[HSE06] Sn₅Si₃ (No. 215): computed band gap Eg = 0.26 eV
[PBE] Tl₆VNbO₈ (No. 38), +1.6% biaxial strain in the (001) plane, other dimensions held: computed band gap Eg = 1.99 eV
[HSE06@PBE] MgZnO₂ (No. 115), at 12 GPa: computed band gap Eg = 4.07 eV [experiment: MgZnO2 (alloy, P63mc): band gap 4.5 eV (film)]
[HSE06] beta-quartz GeO₂ (No. 180): computed band gap Eg = 5.24 eV [experiment: GeO2 (rutile, P42/mnm): band gap 4.68 eV]
[PBE] LiPbSi (No. 194), on the lattice of LiPbGe: computed band gap Eg = 0.00 eV
[PBE] Al₃As₂Bi (No. 156): computed band gap Eg = 0.00 eV
[LAK] IrPtNi₆Si₈ (No. 6): computed band gap Eg = 0.00 eV
[PBE+D3] wurtzite ZnO (No. 186): computed band gap Eg = 0.78 eV [experiment: band gap 3.37 eV (wurtzite)]
[rev-vdW-DF2] Bi2Te3-type In₂Te₃, on the lattice of Sb2Te3: computed band gap Eg = 0.00 eV [experiment: unstrained In2Te3 (F-43m): band gap 1.04 eV (298 K, indirect)]
[PBEsol] TiRuNiIr (No. 99), on the lattice of TiRuNiAl: computed band gap Eg = 0.00 eV
[HSE06] 3C-SiC (F-43m), +3.6% uniaxial strain along [110]: computed band gap Eg = 2.13 eV [experiment: unstrained SiC (3C, F-43m): band gap 2.36 eV (approximate)]
[PBE] SnGeSi2O8 (Pm), -0.75% biaxial strain in the (001) plane: computed band gap Eg = 2.47 eV
[PBE] Pb₂Ti₂P₃Cl₃ (No. 187): computed band gap Eg = 0.00 eV
[WC] IrPdSi₂ (No. 25), on the lattice of IrNiSi2: computed band gap Eg = 0.00 eV
[LDA] B₄P₂AsSb (No. 25), +1% uniaxial strain along [001]: computed band gap Eg = 0.61 eV
[PBEsol] Li₂FeO₂ (No. 164): computed band gap Eg = 0.00 eV
[PBEsol] ScAlO₃ (No. 167), at 15 GPa: computed band gap Eg = 4.09 eV
[HSE06@PBE] As₄S₄TeSe (No. 44), +1.5% uniaxial strain along [100]: computed band gap Eg = 2.11 eV
[LDA] HfSn3S8, sheet: computed band gap Eg = 0.78 eV
[PBEsol] GaSb (No. 216), on the lattice of GaBi: computed band gap Eg = 0.00 eV [experiment: unstrained GaSb (zinc blende, F-43m): band gap 0.72 eV (300 K, optical absorption)]
[PBE] AuHg (P63/mmc): computed band gap Eg = 0.00 eV
[HSEsol] In8P3NAs4 (R3m): computed band gap Eg = 0.00 eV
[r2SCAN] 2H delafossite CuAlO₂, -1.2% biaxial strain in the (0001) plane: computed band gap Eg = 2.26 eV
[HSE06@PBE] CaSrO₄ (No. 97), +3% uniaxial strain along [001], other dimensions held: computed band gap Eg = 4.63 eV
[HSE06@PBE] wurtzite ZnSe (P63mc), +1% biaxial strain in the (0001) plane: computed band gap Eg = 2.13 eV [experiment: unstrained ZnSe (wurtzite, P63mc): band gap 2.8 eV (0 K, direct)]
[r2SCAN0] CuAu-I ordered GaInAs2 (P-4m2), -0.5% biaxial strain in the (001) plane: computed band gap Eg = 1.61 eV [experiment: Ga0.5In0.5As (alloy): band gap 0.8 eV (polycrystal, 100 K, direct, n = 5e16 to 2.5e18 cm-3, photoconductivity)]
[r2SCAN+D3(BJ)] SnReS₂Te₂ (No. 31): computed band gap Eg = 0.00 eV
[HSE06] Zn₂As₂O₇ (No. 12), on the lattice of Zn2V2O7: computed band gap Eg = 3.37 eV
[SCAN] NaNbO₂S (No. 123), at 15 GPa: computed band gap Eg = 1.25 eV
[HSE06@PBE] tetragonal LaOCl (No. 129), +1.5% biaxial strain in the (001) plane: computed band gap Eg = 6.55 eV
[B3LYP] rutile TiO2 (P42/mnm), -1.5% biaxial strain in the (001) plane: computed band gap Eg = 3.66 eV [experiment: unstrained TiO2 (rutile, P42/mnm): band gap 3.05 eV (298 K)]
[RPBE+D3] BiSbSeTe₂, two-dimensional (2D) nanosheet, +3.2% uniaxial strain in its plane, at right angles to a shortest lattice vector, other dimensions held: computed band gap Eg = 0.58 eV